MgPtIn (F-43m, no. 216) / r2SCAN+rVV10 / bulk elastic modulus 96 GPa
PdBi (P63/mmc, no. 194) / r2SCAN+rVV10 / average volume per atom 22.3 Å^3/atom; vs measured: volume = 22.04 Å³/atom (diffraction)
SrBi2Te4 (R-3m) / r2SCAN meta-GGA / density 6.52 g/cm^3 / cohesive energy (E_coh) 2.94 eV atom⁻¹
AgGaP2Se6 (Pbca, no. 61) / r2SCAN+rVV10 / rigidity modulus 11 GPa / modulus of elasticity in tension 29 GPa
Sr2PdZn (R3m, no. 160) / r2SCAN+rVV10 / density 4.40 g/cm^3 / energy above the lowest-energy combination of other phases -26 meV per atom / cohesive energy (E_coh) 2.95 eV atom⁻¹ / DOS at EF 0.55 per eV per atom
Pb2MnTeO6 (Fm-3m, no. 225) / r2SCAN+U / average volume per atom 13.3 Å^3/atom
W6Mo(11-20) surface (R-3, no. 148) / r2SCAN meta-GGA / workfunction 4.37 eV
HoRuGa3(111) surface (Pm-3m, no. 221) / DFT (PBEsol) / surface energy γ 1.65 J/m^2
ScInO3 (R-3, no. 148) / r2SCAN meta-GGA / bulk elastic modulus 183 GPa
La2PbHO (I-4m2, no. 119) / r2SCAN+rVV10 / density 7.61 g/cm^3 / energy above the lowest-energy combination of other phases -30 meV per atom / cohesive energy (E_coh) 5.18 eV atom⁻¹ / DOS at EF 0.23 per eV per atom
MnAlGe (Imm2, no. 44) / r2SCAN meta-GGA / net spin moment 0.00 μB per atom; vs measured: MnAlGe (Cu2Sb type, P4/nmm): saturation moment per atom = 0.567 μB (spontaneous moment)
In3AlN4 (Cm), neutral N vacancy, N-rich / r2SCAN meta-GGA / E_form 0.62 eV
PtCd8Zn7Si16P32 (I-4, no. 82) / r2SCAN meta-GGA / net spin moment 0.00 μB per atom
NiAs-type CuSn (P63/mmc) / r2SCAN meta-GGA / square root of the Fermi-surface average of v_F² 12.37 10⁵ m/s / intraband plasma frequency for a-axis polarisation 8.59 eV / b-axis plasma energy ħω_p 8.59 eV / c-axis plasma energy ħω_p 7.28 eV
Zr5MoN6 (C2/m, no. 12) / r2SCAN meta-GGA / average volume per atom 11.7 Å^3/atom
Pt15AlSn4(115) surface (P4/mmm, no. 123) / r2SCAN meta-GGA / surface energy γ 1.49 J/m^2
Ti3MoRh (Cmcm, no. 63) / r2SCAN meta-GGA / formation energy -0.45 eV atom⁻¹
HfTi2C3 (P-3m1, no. 164) / r2SCAN meta-GGA / bulk elastic modulus 253 GPa
UV2O6 (P-31m) / r2SCAN meta-GGA / average volume per atom 11.5 Å^3/atom
La5Si3 (P63/mcm), (11-22) surface / r2SCAN+rVV10 / surface energy γ 1.00 J/m^2
CuAl3As2Se2 (P-4m2), (001) surface / r2SCAN+rVV10 / depth of the conduction band minimum below the vacuum level in semilocal DFT 3.57 eV / semilocal IP 4.93 eV
Sc5Co4Ag (P4/mmm, no. 123) / r2SCAN+rVV10 / density 5.82 g/cm^3 / energy above the lowest-energy combination of other phases 2 meV per atom / cohesive energy (E_coh) 4.72 eV atom⁻¹ / DOS at EF 0.36 per eV per atom
Zr5Pb3Te (P63/mcm, no. 193) / r2SCAN meta-GGA / net spin moment 0.00 μB per atom
InZr3N2(0001) surface (P63/mmc, no. 194) / PET-MAD, on structures that it relaxed and DFT didn't (remark: on the Zr side of (0001), with the saddle 0.48 eV below the gas) / MLIP activation barrier Ea for NH3 dissociation from the gas phase at MLIP-optimized geometries 0.00 eV